Relaxed structures from a DFT study of interstitial Mo in Si2CN4 (Aea2)

They can include metastable forms and reference structures, such as a clean host or a free molecule. Learned potentials proposed many of the starting structures, and made any amorphous part.

A periodic cell (C24MoN96Si48, charge +1, atomic moments summing to 0.8 μB), relaxed in r2SCAN:
169
Lattice="0 -13.9259 0 0 0 -14.5487 10.9346 -6.963 -7.2743" pbc="T T T"
N 10.87 -19.823 -21.716
N 10.267 -17.164 -21.085
Si 7.654 -18.019 -19.405
Si 10.431 -16.811 -19.411
Si 8.79 -9.713 -19.397
N 10.861 -15.193 -19.164
C 8.237 -6.903 -19.161
N 8.499 -8.08 -19.108
N 7.97 -5.729 -19.143
N 8.897 -17.087 -18.656
N 7.546 -10.664 -18.663
N 10.288 -10.147 -18.649
Si 8.743 -16.711 -16.987
Si 7.712 -11.059 -16.997
Si 4.94 -9.769 -16.964
Si 10.444 -9.767 -16.971
Si 6.005 -4.124 -16.98
C 8.223 -13.887 -16.77
N 8.093 -12.688 -16.758
N 8.342 -15.087 -16.719
N 10.877 -8.155 -16.741
C 5.425 -6.941 -16.707
N 5.612 -5.747 -16.713
N 5.223 -8.13 -16.636
N 2.769 -15.153 -16.353
N 7.513 -17.675 -16.229
N 10.256 -17.068 -16.238
N 6.187 -10.727 -16.236
N 3.442 -10.244 -16.225
N 8.916 -10.09 -16.227
N 4.777 -3.147 -16.216
Si 7.673 -18.017 -14.553
Si 10.408 -16.696 -14.566
Si 0.494 -11.252 -14.567
Si 6.059 -11.104 -14.568
Si 8.754 -9.726 -14.553
Si 2.183 -4.334 -14.56
Si 4.895 -16.747 -14.543
Si 3.241 -9.941 -14.541
N 5.77 -12.809 -14.373
N 10.751 -15.066 -14.31
N 4.758 -15.019 -14.277
C 0.589 -13.939 -14.347
C 5.307 -13.907 -14.343
C 10.927 -13.875 -14.282
N 2.833 -8.321 -14.256
N 8.371 -8.099 -14.299
C 2.735 -7.125 -14.31
C 8.164 -6.912 -14.303
N 2.647 -5.918 -14.304
N 0.395 -1.332 -14.303
N 7.942 -5.727 -14.245
Mo 2.372 -14.973 -14.146
N 6.168 -17.578 -13.784
N 8.898 -17.071 -13.802
N 2.044 -10.941 -13.813
N 7.543 -10.716 -13.8
N 4.776 -10.256 -13.806
N 10.261 -10.074 -13.79
N 0.682 -3.968 -13.788
N 3.368 -3.278 -13.81
C 2.584 -13.91 -12.347
N 2.744 -15.206 -12.188
Si 8.737 -16.706 -12.123
Si 2.21 -11.233 -12.107
Si 7.706 -11.054 -12.111
Si 4.93 -9.803 -12.145
Si 10.427 -9.727 -12.112
Si 0.517 -4.241 -12.084
Si 6.007 -4.118 -12.12
Si 3.235 -2.933 -12.093
N 5.257 -8.143 -11.985
C 5.441 -6.95 -11.984
N 5.614 -5.753 -11.95
N 8.36 -15.076 -11.875
C 8.231 -13.877 -11.89
N 8.094 -12.679 -11.853
N 10.851 -8.12 -11.82
C 0.021 -7.034 -11.841
N 2.588 -12.843 -11.686
N 0.121 -5.834 -11.728
N 7.507 -17.666 -11.37
N 10.249 -17.08 -11.379
N 0.688 -10.832 -11.374
N 6.184 -10.707 -11.375
N 3.424 -10.197 -11.402
N 8.909 -10.066 -11.363
N 4.761 -3.172 -11.37
N 2.044 -3.878 -11.338
Si 7.661 -18.028 -9.689
Si 10.424 -16.771 -9.694
Si 4.921 -16.698 -9.692
Si 0.533 -11.115 -9.683
Si 6.037 -11.065 -9.695
Si 3.273 -9.796 -9.733
Si 8.777 -9.721 -9.678
Si 2.21 -4.178 -9.641
N 5.234 -15.058 -9.501
C 5.472 -13.876 -9.486
N 2.905 -8.161 -9.53
N 7.976 -5.74 -9.46
N 10.874 -15.166 -9.406
C 0.035 -13.916 -9.428
N 5.716 -12.698 -9.418
N 8.498 -8.092 -9.351
C 2.755 -6.971 -9.45
C 8.241 -6.914 -9.429
N 0.124 -12.717 -9.321
N 2.613 -5.778 -9.313
N 2.054 -10.731 -8.954
N 4.793 -10.116 -8.968
N 6.153 -17.634 -8.94
N 8.899 -17.08 -8.949
N 7.546 -10.678 -8.945
N 10.29 -10.146 -8.941
N 0.691 -3.797 -8.926
N 3.412 -3.15 -8.944
Si 8.766 -16.708 -7.269
Si 2.225 -11.053 -7.276
Si 7.718 -11.038 -7.271
Si 10.497 -9.83 -7.265
Si 4.962 -9.716 -7.301
Si 5.99 -4.066 -7.261
Si 3.259 -2.755 -7.27
Si 0.535 -4.11 -7.242
N 5.324 -8.083 -7.068
C 5.468 -6.886 -7.06
N 2.873 -15.062 -7.024
N 8.473 -15.052 -7.025
C 2.736 -13.864 -7.03
C 8.29 -13.858 -7.034
N 2.596 -12.669 -6.967
N 8.118 -12.661 -6.985
N 5.608 -5.689 -6.995
N 0.163 -5.722 -6.913
N 7.503 -17.622 -6.52
N 0.704 -10.679 -6.543
N 6.196 -10.664 -6.536
N 3.45 -10.077 -6.538
N 8.949 -10.037 -6.536
N 2.054 -3.729 -6.511
N 4.773 -3.091 -6.503
Si 0.537 -11.056 -4.88
Si 6.031 -11.023 -4.864
Si 3.287 -9.713 -4.867
Si 4.929 -16.651 -4.827
Si 2.216 -4.09 -4.842
C 0.047 -13.884 -4.62
C 5.48 -13.842 -4.596
N 0.194 -12.689 -4.625
N 5.668 -12.653 -4.602
N 2.913 -8.087 -4.6
C 2.786 -6.889 -4.606
N 5.282 -15.031 -4.515
N 2.669 -5.688 -4.546
N 6.14 -17.645 -4.094
N 2.055 -10.684 -4.13
N 4.798 -10.076 -4.103
N 0.691 -3.772 -4.099
N 3.393 -3.061 -4.073
Si 2.196 -11.103 -2.483
N 2.588 -12.798 -2.412
Si 0.523 -4.185 -2.443
Si 3.24 -2.843 -2.387
C 2.683 -13.955 -2.154
C 0.025 -7.003 -2.193
N 0.117 -5.799 -2.192
N 0.696 -10.825 -1.699
N 2.055 -3.876 -1.671

A periodic cell (C24MoN96Si48, charge +3, atomic moments summing to 2.7 μB), relaxed in r2SCAN:
169
Lattice="0 -13.9259 0 0 0 -14.5487 10.9346 -6.963 -7.2743" pbc="T T T"
N 10.243 -17.164 -21.07
Si 7.655 -18.045 -19.411
Si 10.395 -16.785 -19.39
Si 8.765 -9.743 -19.393
N 10.841 -15.182 -19.158
C 8.232 -6.928 -19.164
N 8.029 -5.741 -19.15
N 8.46 -8.112 -19.126
N 7.54 -10.71 -18.659
N 10.279 -10.146 -18.657
N 8.879 -17.093 -18.649
Si 8.725 -16.727 -16.975
Si 7.704 -11.089 -16.989
Si 4.939 -9.788 -16.977
Si 10.427 -9.781 -16.972
Si 6.008 -4.165 -16.998
N 8.317 -15.113 -16.688
C 8.2 -13.912 -16.738
N 8.063 -12.715 -16.716
N 10.849 -8.167 -16.731
C 5.417 -6.966 -16.716
N 5.594 -5.772 -16.71
N 5.221 -8.155 -16.649
N 7.503 -17.707 -16.227
N 10.242 -17.082 -16.23
N 6.177 -10.741 -16.234
N 3.432 -10.243 -16.217
N 8.905 -10.114 -16.228
N 4.774 -3.176 -16.236
Si 7.671 -18.055 -14.553
Si 4.938 -16.747 -14.584
Si 10.402 -16.722 -14.553
Si 0.523 -11.119 -14.551
Si 6.058 -11.069 -14.566
Si 8.758 -9.748 -14.552
Si 2.173 -4.328 -14.57
Si 3.271 -9.878 -14.549
C 5.295 -13.887 -14.363
Mo 2.538 -15.131 -14.332
N 10.758 -15.104 -14.274
N 4.74 -15.013 -14.332
C 10.915 -13.91 -14.286
N 0.179 -12.826 -14.305
N 5.719 -12.784 -14.344
N 2.85 -8.256 -14.276
N 8.357 -8.129 -14.289
C 2.799 -7.058 -14.271
C 8.146 -6.944 -14.291
N 0.302 -1.326 -14.335
C 0.122 -0.089 -14.348
N 2.759 -5.843 -14.203
N 7.915 -5.76 -14.231
N 6.152 -17.595 -13.788
N 8.886 -17.1 -13.801
N 2.058 -10.877 -13.789
N 7.542 -10.737 -13.798
N 4.78 -10.221 -13.791
N 10.264 -10.104 -13.8
N 0.693 -3.931 -13.791
N 3.324 -3.131 -13.837
N 2.7 -15.169 -12.158
Si 8.736 -16.729 -12.125
Si 2.197 -11.089 -12.08
Si 7.7 -11.084 -12.111
Si 4.953 -9.78 -12.123
Si 10.427 -9.764 -12.123
Si 0.511 -4.227 -12.087
Si 6.004 -4.118 -12.116
Si 3.236 -2.911 -12.052
N 5.281 -8.131 -11.954
C 5.436 -6.935 -11.959
N 8.358 -15.104 -11.863
C 2.657 -13.955 -11.885
C 8.218 -13.906 -11.886
N 8.06 -12.711 -11.855
C 0.013 -7.022 -11.856
N 5.57 -5.734 -11.931
N 2.575 -12.776 -11.773
N 10.851 -8.161 -11.813
N 0.135 -5.825 -11.771
N 7.506 -17.691 -11.373
N 10.246 -17.115 -11.38
N 0.675 -10.804 -11.366
N 6.177 -10.723 -11.373
N 3.434 -10.156 -11.374
N 8.908 -10.103 -11.37
N 4.767 -3.142 -11.378
N 2.042 -3.862 -11.35
Si 7.663 -18.061 -9.696
Si 10.407 -16.782 -9.707
Si 4.93 -16.715 -9.678
Si 0.521 -11.114 -9.667
Si 6.028 -11.078 -9.691
Si 3.276 -9.786 -9.687
Si 8.769 -9.757 -9.691
Si 2.207 -4.182 -9.647
N 5.263 -15.082 -9.483
C 5.478 -13.894 -9.475
N 2.888 -8.168 -9.46
N 10.874 -15.194 -9.399
C 0.018 -13.929 -9.444
N 0.14 -12.731 -9.386
N 5.675 -12.708 -9.43
C 2.751 -6.974 -9.434
C 8.254 -6.946 -9.435
N 2.619 -5.778 -9.355
N 8.027 -5.763 -9.447
N 8.509 -8.125 -9.348
N 6.149 -17.685 -8.955
N 2.054 -10.759 -8.957
N 10.285 -10.184 -8.953
N 4.796 -10.127 -8.954
N 3.408 -3.152 -8.957
N 8.894 -17.103 -8.949
N 7.539 -10.704 -8.948
N 0.683 -3.81 -8.947
Si 8.733 -16.717 -7.278
Si 2.214 -11.097 -7.274
Si 7.699 -11.07 -7.275
Si 10.452 -9.887 -7.286
Si 4.954 -9.753 -7.279
Si 0.525 -4.145 -7.266
Si 5.99 -4.119 -7.273
Si 3.255 -2.792 -7.272
N 2.865 -15.105 -6.999
N 8.45 -15.075 -7.013
C 2.725 -13.909 -7.021
C 8.28 -13.879 -7.033
N 2.584 -12.713 -6.979
N 8.13 -12.681 -6.994
N 5.325 -8.13 -7.016
C 5.475 -6.934 -7.035
N 0.132 -5.752 -6.958
N 5.631 -5.739 -6.995
N 7.504 -17.661 -6.53
N 0.691 -10.729 -6.542
N 6.184 -10.719 -6.53
N 3.437 -10.124 -6.535
N 8.93 -10.066 -6.536
N 2.05 -3.786 -6.537
N 4.776 -3.14 -6.528
Si 4.929 -16.71 -4.854
Si 0.528 -11.104 -4.879
Si 6.025 -11.086 -4.858
Si 3.282 -9.765 -4.865
Si 2.203 -4.164 -4.874
C 0.039 -13.925 -4.606
C 5.47 -13.902 -4.591
N 0.18 -12.729 -4.589
N 5.671 -12.715 -4.586
N 2.898 -8.155 -4.566
C 2.757 -6.959 -4.604
N 2.623 -5.761 -4.566
N 5.253 -15.089 -4.513
N 6.141 -17.691 -4.109
N 2.049 -10.742 -4.124
N 4.791 -10.136 -4.1
N 0.689 -3.816 -4.112
N 3.399 -3.156 -4.112
Si 2.195 -11.104 -2.476
Si 0.521 -4.222 -2.459
Si 3.247 -2.914 -2.448
C 2.668 -13.997 -2.251
N 2.566 -12.816 -2.324
C 0.039 -7.032 -2.175
N 0.156 -5.832 -2.149
N 2.727 -15.212 -1.961
N 0.689 -10.835 -1.681
N 2.053 -3.891 -1.674

A periodic cell (C12MoN48Si24, charge +3, atomic moments summing to 2.6 μB), relaxed in r2SCAN:
85
Lattice="10.9346 0 0 5.4673 -6.963 -7.2743 5.4673 6.963 -7.2743" pbc="T T T"
C 10.926 -0.066 -14.372
C 16.446 -0.014 -14.296
N 13.885 -1.219 -11.976
N 19.22 -1.171 -11.888
C 19.134 0.031 -11.909
N 19.032 1.233 -11.865
C 13.666 -0.07 -11.801
N 13.5 1.132 -11.507
Si 7.694 -4.184 -9.683
Si 13.122 -4.01 -9.668
Si 15.924 -2.906 -9.703
Si 10.362 -2.757 -9.672
Si 17.04 2.81 -9.736
Si 11.412 2.856 -9.702
Si 8.729 4.172 -9.685
Si 14.201 4.364 -9.725
C 16.536 -0.083 -9.595
N 16.47 1.159 -9.606
Mo 14.418 1.8 -9.626
N 16.477 -1.267 -9.547
N 10.642 -1.103 -9.407
C 10.932 0.06 -9.4
N 11.267 1.227 -9.329
N 14.374 -3.032 -8.959
N 12.982 3.311 -8.982
N 17.089 -3.885 -8.926
N 11.617 -3.68 -8.926
N 8.863 -3.17 -8.924
N 7.547 3.124 -8.931
N 15.628 3.585 -8.935
N 10.249 3.828 -8.938
N 13.782 1.269 -7.612
Si 11.482 -4.139 -7.273
Si 14.243 -2.787 -7.262
C 13.845 0.07 -7.26
Si 13.141 2.892 -7.267
Si 10.403 4.145 -7.253
Si 5.981 -4.231 -7.246
Si 8.712 -2.88 -7.241
Si 7.681 2.733 -7.249
Si 15.892 4.077 -7.238
N 16.297 5.701 -7.232
N 11.193 -5.79 -7.041
N 13.947 -1.082 -6.994
C 8.144 -0.101 -6.982
N 8.013 1.097 -7.044
N 5.554 -5.837 -6.926
N 8.255 -1.298 -6.865
N 10.771 5.758 -6.937
N 7.533 -3.939 -6.505
N 12.995 -3.706 -6.53
N 10.234 -3.226 -6.496
N 15.747 -3.167 -6.525
N 6.159 3.109 -6.501
N 11.634 3.125 -6.531
N 8.903 3.707 -6.519
N 14.364 3.781 -6.493
Si 13.2 -4.112 -4.868
Si 8.754 4.05 -4.861
Si 7.617 -4.224 -4.837
Si 10.421 -2.854 -4.847
Si 4.957 -2.779 -4.848
Si 5.968 2.825 -4.801
Si 11.498 2.756 -4.843
Si 14.182 4.177 -4.813
N 5.397 -1.182 -4.577
C 10.9 -0.057 -4.597
C 5.481 0.021 -4.556
N 11.213 1.103 -4.646
N 10.581 -1.222 -4.494
N 5.566 1.222 -4.476
N 6.137 -3.805 -4.1
N 11.679 -3.755 -4.105
N 3.443 -3.123 -4.092
N 7.495 3.207 -4.077
N 12.987 3.163 -4.082
N 10.252 3.697 -4.093
N 4.777 3.856 -4.083
N 8.929 -3.37 -4.002
N 8.476 -1.016 -2.232
C 8.27 0.177 -2.161
N 2.786 -1.224 -2.076
C 2.73 -0.02 -2.147
N 2.664 1.18 -2.15
N 8.078 1.347 -2.038

A periodic cell (C12MoN48Si24, charge +3, net moment 3 μB), relaxed in HSE06 with forces of up to 0.18 eV/Å left:
85
Lattice="10.9346 0 0 5.4673 -6.963 -7.2743 5.4673 6.963 -7.2743" pbc="T T T"
C 11.041 -0.066 -14.342
C 16.209 0.057 -14.324
N 13.632 -1.234 -12.15
N 19.323 -1.137 -11.856
C 13.587 -0.024 -11.872
C 19.162 0.052 -11.892
N 19.008 1.24 -11.894
N 13.507 1.147 -11.763
Si 7.651 -4.125 -9.736
Si 10.393 -2.819 -9.684
Si 15.869 -2.83 -9.681
Si 11.46 2.788 -9.669
Si 16.913 2.777 -9.714
Si 8.705 4.087 -9.697
Si 14.203 4.154 -9.676
Si 13.136 -4.173 -9.646
N 16.302 -1.225 -9.459
C 16.421 -0.032 -9.475
N 10.715 -1.191 -9.392
C 10.893 -0.005 -9.397
N 11.072 1.183 -9.355
N 16.537 1.16 -9.45
N 11.612 -3.79 -8.935
N 17.076 -3.847 -8.944
N 8.886 -3.263 -8.933
N 14.346 -3.15 -8.944
N 7.508 3.101 -8.935
N 12.972 3.192 -8.939
N 10.235 3.806 -8.949
N 15.722 3.76 -8.94
Si 5.972 -4.144 -7.261
Si 11.483 -4.094 -7.264
Si 8.709 -2.892 -7.263
Si 14.199 -2.754 -7.269
Si 7.632 2.651 -7.283
Si 13.155 2.867 -7.264
Si 15.914 4.074 -7.274
Si 10.403 4.169 -7.296
N 5.771 5.666 -7.055
N 5.601 -5.849 -7.032
N 11.167 -5.813 -7.016
N 8.277 -1.274 -7.004
N 13.906 -1.112 -7.016
C 8.23 -0.082 -6.993
C 13.688 0.067 -6.998
Mo 8.008 5.755 -7.039
N 10.189 5.896 -7.039
N 8.192 1.126 -6.927
N 13.473 1.249 -6.928
N 8.787 3.849 -6.556
N 7.507 -3.908 -6.505
N 12.972 -3.719 -6.518
N 10.215 -3.234 -6.501
N 15.701 -3.202 -6.507
N 6.15 3.061 -6.506
N 11.635 3.322 -6.513
N 14.38 3.871 -6.532
Si 13.13 -4.109 -4.851
Si 11.467 2.847 -4.859
Si 7.654 -4.128 -4.799
Si 4.942 -2.825 -4.828
Si 10.395 -2.796 -4.838
Si 5.956 2.757 -4.808
Si 8.692 4.058 -4.774
Si 14.213 4.205 -4.843
C 10.918 0.03 -4.68
N 11.098 1.219 -4.674
N 5.392 -1.229 -4.556
N 10.741 -1.155 -4.639
C 5.467 -0.033 -4.56
N 5.535 1.163 -4.497
N 6.129 -3.842 -4.081
N 11.617 -3.764 -4.094
N 8.881 -3.179 -4.082
N 3.402 -3.124 -4.092
N 7.491 3.109 -4.065
N 12.971 3.231 -4.112
N 4.783 3.803 -4.094
N 10.221 3.791 -4.097
N 2.536 1.12 -2.36
C 2.653 -0.046 -2.245
N 8.417 -1.181 -2.111
C 8.232 0.002 -2.119
N 8.058 1.188 -2.052
N 2.73 -1.25 -1.928

A periodic cell (C12MoN48Si24, charge +1, net moment 1 μB), relaxed in HSE06:
85
Lattice="10.9346 0 0 5.4673 -6.963 -7.2743 5.4673 6.963 -7.2743" pbc="T T T"
C 11.505 0.008 -14.327
C 16.203 0.058 -14.292
C 13.486 0.046 -12.337
N 13.665 -1.239 -12.186
C 19.169 0.093 -11.874
N 19.332 -1.097 -11.849
N 19 1.28 -11.845
N 13.479 1.112 -11.691
Si 7.63 -4.119 -9.725
Si 10.38 -2.81 -9.663
Si 15.859 -2.826 -9.664
Si 11.448 2.806 -9.654
Si 16.9 2.803 -9.696
Si 14.186 4.152 -9.681
Si 13.124 -4.154 -9.639
Si 8.692 4.142 -9.644
C 16.391 -0.013 -9.479
N 16.525 1.178 -9.463
N 10.699 -1.174 -9.385
N 16.27 -1.206 -9.446
C 10.875 0.014 -9.377
N 11.035 1.203 -9.309
N 11.602 -3.776 -8.912
N 17.065 -3.829 -8.938
N 8.873 -3.258 -8.924
N 14.334 -3.146 -8.923
N 7.494 3.124 -8.925
N 12.959 3.209 -8.917
N 10.228 3.832 -8.927
N 15.706 3.783 -8.924
Si 5.928 -4.263 -7.252
Si 7.628 2.67 -7.263
Si 15.934 4.125 -7.255
Si 10.349 4.179 -7.259
Si 11.467 -4.105 -7.239
Si 8.662 -2.927 -7.244
Si 14.205 -2.756 -7.246
Si 13.148 2.897 -7.243
N 5.398 -5.876 -7.138
N 11.183 -5.81 -6.996
N 8.246 -1.304 -7.002
N 13.918 -1.096 -7.007
C 8.166 -0.113 -7.023
C 13.691 0.083 -6.992
N 8.094 1.088 -6.992
N 5.844 5.659 -7.026
N 10.195 5.907 -7.002
N 13.467 1.265 -6.922
Mo 7.813 5.93 -6.854
N 7.472 -3.923 -6.504
N 12.952 -3.688 -6.49
N 10.191 -3.236 -6.493
N 15.693 -3.211 -6.489
N 6.122 3.035 -6.495
N 11.63 3.348 -6.499
N 8.818 3.728 -6.522
N 14.382 3.898 -6.52
Si 7.643 -4.235 -4.805
Si 13.123 -4.063 -4.819
Si 4.944 -2.826 -4.821
Si 10.353 -2.798 -4.831
Si 5.948 2.772 -4.793
Si 11.452 2.872 -4.849
Si 8.681 4.068 -4.804
Si 14.205 4.235 -4.835
N 10.699 -1.142 -4.653
C 10.897 0.042 -4.686
N 11.098 1.228 -4.683
N 5.383 -1.209 -4.59
C 5.465 -0.017 -4.544
N 5.543 1.178 -4.433
N 6.119 -3.833 -4.06
N 11.603 -3.728 -4.075
N 8.851 -3.196 -4.081
N 3.388 -3.063 -4.055
N 12.958 3.266 -4.104
N 4.769 3.819 -4.077
N 10.203 3.794 -4.078
N 7.474 3.139 -4.05
N 2.537 1.141 -2.396
N 8.395 -1.176 -2.126
C 2.651 -0.005 -2.14
C 8.216 0.009 -2.134
N 8.026 1.193 -2.094
N 2.755 -1.197 -1.791

A periodic cell (C12MoN48Si24, charge -1, net moment 1 μB), relaxed in HSE06 with forces of up to 0.12 eV/Å left:
85
Lattice="10.9346 0 0 5.4673 -6.963 -7.2743 5.4673 6.963 -7.2743" pbc="T T T"
C 11.551 -0.027 -14.349
C 16.256 0.047 -14.318
C 13.579 0.112 -12.474
N 13.68 -1.165 -12.163
N 19.332 -1.131 -11.853
C 19.164 0.058 -11.892
N 18.982 1.244 -11.876
N 13.542 1.158 -11.757
Si 7.662 -4.254 -9.697
Si 13.143 -4.132 -9.69
Si 10.387 -2.827 -9.69
Si 15.881 -2.824 -9.687
Si 11.466 2.809 -9.692
Si 16.914 2.817 -9.71
Si 8.691 4.208 -9.661
Si 14.205 4.157 -9.701
C 16.386 -0.001 -9.494
N 16.518 1.19 -9.49
N 10.751 -1.188 -9.438
N 16.266 -1.193 -9.443
C 10.922 0 -9.436
N 11.076 1.19 -9.367
N 17.069 -3.822 -8.96
N 8.88 -3.227 -8.961
N 7.513 3.105 -8.965
N 10.243 3.804 -8.957
N 11.624 -3.781 -8.939
N 14.346 -3.143 -8.946
N 12.975 3.212 -8.937
N 15.713 3.788 -8.94
Si 5.957 -4.285 -7.282
Si 11.481 -4.123 -7.265
Si 8.691 -2.905 -7.287
Si 14.224 -2.778 -7.265
Si 7.637 2.709 -7.294
Si 13.157 2.891 -7.261
Si 10.366 4.166 -7.295
Si 15.955 4.173 -7.262
N 5.455 -5.885 -7.097
N 11.234 -5.814 -7.025
N 8.351 -1.259 -7.025
N 13.919 -1.116 -7.028
C 8.228 -0.072 -7.043
C 13.699 0.065 -7.021
N 8.12 1.126 -7.006
N 13.479 1.248 -6.968
N 5.813 5.657 -7.015
Mo 7.939 5.947 -7.008
N 10.323 5.877 -7.015
N 8.819 3.774 -6.558
N 7.48 -3.845 -6.533
N 12.968 -3.703 -6.51
N 10.214 -3.236 -6.518
N 15.708 -3.221 -6.515
N 6.122 3.026 -6.528
N 11.634 3.314 -6.518
N 14.386 3.88 -6.535
Si 10.377 -2.794 -4.855
Si 7.677 -4.22 -4.849
Si 13.142 -4.081 -4.835
Si 4.952 -2.835 -4.847
Si 5.982 2.784 -4.828
Si 11.457 2.879 -4.849
Si 8.682 4.193 -4.834
Si 14.198 4.187 -4.841
N 10.752 -1.144 -4.691
C 10.91 0.047 -4.703
N 11.048 1.24 -4.698
N 5.372 -1.207 -4.628
C 5.494 -0.018 -4.572
N 5.638 1.17 -4.47
N 6.15 -3.813 -4.089
N 11.617 -3.736 -4.099
N 8.868 -3.155 -4.106
N 3.41 -3.098 -4.079
N 7.499 3.185 -4.09
N 12.967 3.221 -4.098
N 4.774 3.787 -4.098
N 10.212 3.827 -4.105
N 2.557 1.093 -2.322
C 8.233 0.02 -2.173
N 8.065 1.207 -2.171
N 8.388 -1.169 -2.133
N 2.773 -1.223 -1.84
C 2.632 0.064 -1.583

A periodic cell (C12MoN48Si24, charge -2, net moment 2 μB), relaxed in HSE06 with forces of up to 0.43 eV/Å left:
85
Lattice="10.9346 0 0 5.4673 -6.963 -7.2743 5.4673 6.963 -7.2743" pbc="T T T"
C 16.26 0.039 -14.327
C 11.449 0.107 -14.34
C 13.542 0.048 -12.389
N 13.726 -1.204 -11.976
C 19.155 0.053 -11.887
N 18.944 1.233 -11.883
N 19.347 -1.131 -11.832
N 13.544 1.118 -11.654
Si 7.67 -4.295 -9.72
Si 13.161 -4.126 -9.69
Si 10.389 -2.837 -9.678
Si 15.899 -2.828 -9.697
Si 11.483 2.807 -9.685
Si 16.932 2.818 -9.7
Si 8.702 4.196 -9.664
Si 14.225 4.155 -9.707
C 16.382 0.002 -9.505
N 16.492 1.196 -9.501
N 10.707 -1.188 -9.402
N 16.289 -1.193 -9.449
C 10.917 -0.005 -9.413
N 11.099 1.181 -9.351
N 17.093 -3.815 -8.955
N 8.894 -3.283 -8.951
N 7.536 3.075 -8.961
N 10.259 3.795 -8.955
N 11.643 -3.774 -8.935
N 14.368 -3.147 -8.937
N 12.994 3.221 -8.936
N 15.74 3.81 -8.939
Si 5.936 -4.242 -7.274
Si 11.498 -4.136 -7.266
Si 8.685 -2.953 -7.28
Si 14.229 -2.754 -7.265
Si 7.665 2.709 -7.28
Si 13.187 2.927 -7.26
Si 10.355 4.155 -7.288
Si 15.98 4.238 -7.265
N 16.214 -5.789 -7.078
N 13.876 -1.095 -7.051
C 8.153 -0.124 -7.054
N 11.265 -5.827 -7.033
N 8.327 -1.308 -7.03
C 13.697 0.093 -7.033
N 7.972 1.063 -7.028
N 13.513 1.28 -6.967
N 5.755 5.763 -7.031
N 10.297 5.886 -7.03
Mo 7.817 6.173 -7.025
N 7.485 -3.906 -6.519
N 12.982 -3.697 -6.511
N 10.221 -3.26 -6.519
N 15.732 -3.127 -6.518
N 6.156 3.104 -6.525
N 11.675 3.358 -6.521
N 8.912 3.627 -6.508
N 14.415 3.912 -6.531
Si 10.383 -2.811 -4.859
Si 11.474 2.878 -4.868
Si 7.689 -4.285 -4.822
Si 13.153 -4.082 -4.838
Si 4.968 -2.828 -4.831
N 11.081 1.223 -4.786
Si 5.999 2.804 -4.835
Si 8.696 4.186 -4.839
Si 14.216 4.19 -4.833
N 10.736 -1.154 -4.703
C 10.92 0.035 -4.747
N 5.369 -1.201 -4.553
C 5.474 -0.007 -4.568
N 5.601 1.186 -4.54
N 6.161 -3.82 -4.084
N 11.634 -3.731 -4.093
N 8.88 -3.175 -4.105
N 3.437 -3.14 -4.083
N 7.515 3.145 -4.09
N 12.98 3.224 -4.11
N 4.793 3.799 -4.09
N 10.235 3.789 -4.097
N 2.54 1.042 -2.479
N 8.41 -1.167 -2.158
C 8.242 0.021 -2.175
N 8.058 1.205 -2.152
N 2.78 -1.249 -1.927
C 2.577 0.035 -1.673

A periodic cell (C12MoN48Si24, charge -3, net moment 1 μB), relaxed in HSE06 with forces of up to 0.30 eV/Å left:
85
Lattice="10.9346 0 0 5.4673 -6.963 -7.2743 5.4673 6.963 -7.2743" pbc="T T T"
C 10.912 0.041 -14.34
C 16.401 0.02 -14.313
N 13.641 -1.206 -11.866
N 19.24 -1.165 -11.88
C 13.592 -0.002 -11.92
C 19.111 0.032 -11.892
N 13.526 1.192 -11.927
N 18.975 1.227 -11.861
N 15.727 -3.013 -11.39
Si 13.16 -4.276 -9.705
Si 7.656 -4.155 -9.708
Si 10.414 -2.857 -9.697
Si 15.847 -2.785 -9.695
Si 11.482 2.792 -9.714
Si 16.953 2.849 -9.715
Si 8.756 4.137 -9.686
Si 14.189 4.162 -9.693
N 16.574 1.197 -9.556
C 10.931 -0.034 -9.46
C 16.355 0.024 -9.463
N 11.055 1.161 -9.46
N 10.823 -1.228 -9.429
N 16.106 -1.145 -9.343
N 11.652 -3.824 -8.955
N 17.094 -3.725 -8.95
N 8.914 -3.249 -8.952
N 14.357 -3.255 -8.946
N 7.547 3.123 -8.94
N 13 3.102 -8.947
N 10.275 3.771 -8.945
N 15.723 3.768 -8.937
Si 6.003 -4.088 -7.265
Si 11.466 -4.115 -7.257
Si 14.214 -2.816 -7.278
Si 8.732 -2.719 -7.287
N 8.355 -1.099 -7.306
Si 13.126 2.815 -7.255
Si 10.401 4.153 -7.275
Si 15.869 4.169 -7.275
Si 7.679 2.729 -7.234
N 5.613 -5.733 -7.051
N 13.789 -1.186 -7.124
N 11.122 -5.759 -6.984
C 13.63 -0.002 -7.041
N 5.287 5.815 -7.019
N 10.727 5.802 -7.027
N 13.453 1.181 -6.949
N 8.014 1.168 -6.71
N 7.526 -3.753 -6.531
N 12.995 -3.769 -6.517
N 10.259 -3.139 -6.527
N 15.727 -3.124 -6.519
C 8.217 -0.132 -6.477
N 6.162 3.228 -6.531
N 11.621 3.214 -6.51
N 8.887 3.8 -6.53
N 14.354 3.784 -6.514
Si 7.691 -4.105 -4.855
Si 5.919 2.751 -4.875
Si 8.715 4.17 -4.859
Si 13.183 -4.068 -4.831
Si 10.424 -2.655 -4.848
Si 5.051 -2.624 -4.841
Si 11.365 2.78 -4.838
Si 14.171 4.149 -4.838
N 5.584 -1.108 -4.667
N 10.833 -1.043 -4.655
C 6.125 0.083 -4.635
C 10.2 0.084 -4.644
Mo 8.207 0.795 -4.599
N 5.406 1.199 -4.612
N 10.601 1.327 -4.614
N 7.549 3.075 -4.154
N 6.167 -3.806 -4.106
N 11.666 -3.676 -4.095
N 8.922 -3.186 -4.097
N 3.49 -3.119 -4.093
N 12.937 3.163 -4.11
N 4.778 3.835 -4.111
C 8.223 -0.221 -2.769
N 8.072 1.067 -2.453
C 2.683 -0.025 -2.181
N 2.453 1.151 -2.179
N 2.895 -1.205 -2.095
N 8.336 -1.23 -1.994
